Simulation summary

At the DFT (PBEsol) level, Th₂Pd in I4/mcm (remark: without LO-TO splitting) shows a highest phonon wavenumber at q = 0 (without LO–TO splitting) of 149 cm-1.
According to PBEsol+D3(BJ), In₂AlPAs₂ in Imm2 has a formation energy from the elements of -0.2 eV per atom.
According to DFT-LDA, a 2D form of BiSbSTe₂ (remark: doubtful) has an electron affinity χ of 5.0 eV.
At the DFT (PBEsol) level, ordered Ge₂.₅Si₀.₅N₄ in R3̄m shows a lowest q = 0 optical phonon frequency ν_opt (minus sign if imaginary) of 149.2 cm-1.
According to DFT (PBEsol), ZrW3Si4 in Pmm2 (+4.5% shear strain between [001] and [010]) has an electronic DOS in a window of about ±0.2 eV centered on the Fermi energy of 0.426 states/eV per atom, a strain energy of 13.57 meV per atom and a σ_shear of 6.379 GPa.
At the DFT (PBE) level, ordered GaSb₀.₅As₀.₅ in P3m1 (+1% (0001) biaxial strain) shows a strain component in the direction normal to (0001) of -0.421 %.
At the r2SCAN meta-GGA level, Sr₂Ca₂Bi₂O in Imm2 shows a lowest q = 0 optical phonon frequency ν_opt (minus sign if imaginary) of 50.54 cm-1.
According to DFT (PBEsol), Nd₂CuS₄ in I4/mmm has a net spin moment of 0.9 μB/atom.
At the PBE+U level, BaSrCoNiO₅ in Pmmm (pressure: 2 GPa) (remark: doubtful: the run may have ended in a false, metastable or unconverged electronic or spin state) shows an electronic DOS in a window of about ±0.2 eV centered on the Fermi energy of 0.460 states/eV per atom, a DOS spin polarization near E_F of -86.44 % and a maximum spin magnetic moment on a single atom of 3.142 Bohr magnetons.
At the Stillinger-Weber (force field) level, ordered Cd₀.₅Zn₀.₅S in P3m1 (ε_biax = -3% in the (112̄0) plane, all other strains zero) (remark: without LO-TO splitting) shows a highest phonon wavenumber at q = 0 (without LO–TO splitting) of 497 cm-1.
At the HSE06 hybrid DFT level, MnSnS₃ in R3 shows a maximum spin magnetic moment on a single atom of 4.392 Bohr magnetons.
At the mBJ level, ordered Ge₀.₅Si₀.₅O₂ in Cc shows a calculated band gap of 7.2 eV.
According to DFT (PBEsol), a 2D form of AlCl₃ (+1% in-plane biaxial strain) has a lowest q = 0 optical phonon frequency ν_opt (minus sign if imaginary) of 108.3 cm-1.
According to DFT (PBEsol), Co3Ni3Sb2 in P4mm has a net spin moment of 0.1 μB/atom.
According to PET-OMat-S+D3(BJ) (machine-learned potential), CdI2-type HfS₂ has an atomic volume of 21 Å³/atom.
According to PET-MAD-S 1.6 (machine-learned potential), SrMg₂Al in P4/mmm (same cell size and shape as SrMg₂Tl) (remark: doubtful: it relaxed to a cell whose proportions differ from the given one's by over 8%; without LO-TO splitting) has a highest phonon wavenumber at q = 0 (without LO–TO splitting) of 221 cm-1.
At the DFT (PBEsol) level, TlLaAsCl in R3m shows a calculated density of 5.891 g cm⁻³, an average nearest-neighbor distance of 2.955 Å, a lattice parameter a of 4.288 Å, a cell parameter along the c axis of 24.10 Å and an average Tl-site bond length (6 nearest neighbors) of 3.513 Å.
At the DFT (PBE) level, CuCo₂InO₄ in C2/m (+1% (001) biaxial strain) shows a calculated band gap of 0.0 eV.
At the r²SCAN+D4 level, Na2SiO3 in Cmc21 (-1% biaxial strain in the (010) plane) shows a calculated band gap of 4.6 eV.
According to PET-MAD-S 1.6 (machine-learned potential), ordered Ta₀.₂₅Nb₀.₇₅C in Pmm2 (remark: without LO-TO splitting) has a highest phonon wavenumber at q = 0 (without LO–TO splitting) of 641 cm-1.
According to r2SCAN meta-GGA, Na₂MnO₃ in C2/m (remark: not the ground state) has an average Mn-site bond length (6 nearest neighbors) of 1.943 Å.
At the HSE06 hybrid DFT level, LiNbO3 in P21/c (-2.25% uniaxial strain along [100]) shows a calculated band gap of 4.9 eV. In the lab, unstrained LiNbO3 (R3c) shows an optical gap of 3.78 eV.
According to DFT (PBEsol), Ni (remark: doubtful) has an elastic stiffness coefficient c11 of 315.9 GPa and an elastic stiffness coefficient c12 of 183.3 GPa. In the lab, it shows a C11 of 246.5 GPa (fcc) and a C12 of 152 GPa (single crystal, 298 K).
According to rev-vdW-DF2, alpha-SnS in Pnma has an atomic volume of 25 Å³/atom. In the lab, it shows a volume of 24.54 Å³/atom (diffraction).
According to DFT (PBEsol), HfZr2TiO8 in P-42m (+1.5% uniaxial strain along [001]) has a lattice parameter a of 5.026 Å, a cell parameter along the c axis of 5.109 Å, a calculated density of 6.906 g cm⁻³, an average nearest-neighbor distance of 1.995 Å, a shortest bond length from Zr to its first coordination sphere of 2.088 Å and a longest Zr–neighbour distance in the first coordination sphere of 2.339 Å.
According to r²SCAN+rVV10, a 2D form of CrPS₄ (remark: doubtful: it includes the strain energy of another functional's geometry) has a formation energy from the elements of -0.6 eV per atom.
According to DFT (PBE), Mg₂ZrTiS₆ in R3 (under uniaxial strain of -3% in the [112̄0] direction, other dimensions fixed) has a lowest q = 0 optical phonon frequency ν_opt (minus sign if imaginary) of 91.74 cm-1.
At the DFT (PBEsol) level, In₂Ga₂Al₃P₇ in I4̄m2 (-1% uniaxial deformation along [001]) shows an average electron effective mass of 0.34 m_0.
At the PW91 level, RuWCN in Pmm2 shows an electronic DOS in a window of about ±0.2 eV centered on the Fermi energy of 0.749 states/eV per atom and a mean magnitude of the group velocity on the Fermi surface of 3.075 10⁵ m/s.
At the r2SCAN meta-GGA level, GaP in R3̄m shows a calculated band gap of 1.0 eV. As measured, GaP (phase not stated) has a band gap of 2.25 eV (300 K, thermal band gap).
At the DFT (PBEsol) level, InCuOTe in Pmm2 (pressure: 1 GPa) shows an electronic DOS in a window of about ±0.2 eV centered on the Fermi energy of 0.305 states/eV per atom and a mean magnitude of the group velocity on the Fermi surface of 4.158 10⁵ m/s.
According to DFT (PBEsol), Cd5S4Se in I-4m2 has an atomic volume of 25 Å³/atom.